When silver indium tin sulfide (AgInSnS₄) in Imma is calculated with r2SCAN+rVV10, the formation energy per atom is -0.57 eV atom⁻¹.
We ran PBE on hexagonal Gd(OH)₃ and found that its largest local moment is 6.87 μ_B, its magnetization is 0.00 T and its energy advantage of parallel spin alignment over the best alternative arrangement is -1 meV per magnetic atom. In the lab, Gd(OH)3 (P63/m) shows a saturation moment per atom of 0.9986 μB (powder, in a saturating field, 2 K, SQUID magnetisation).
We ran r2SCAN+rVV10 on cesium niobium telluride (CsNb₃Te₃) in P6₃/m and found that its mass density is 6.06 g/cm^3, its energy relative to the most stable decomposition products is 62 meV/atom, its cohesion energy is 4.73 eV atom⁻¹ and its D(EF) is 0.20 per eV per atom.
We ran PBE on beryllium hydride (BeH₂) in I4̄2d and found that its V/N is 8.2 Å³/atom. When BeH2 (Ibam) is measured, the volume is 8.09 Å³/atom (diffraction).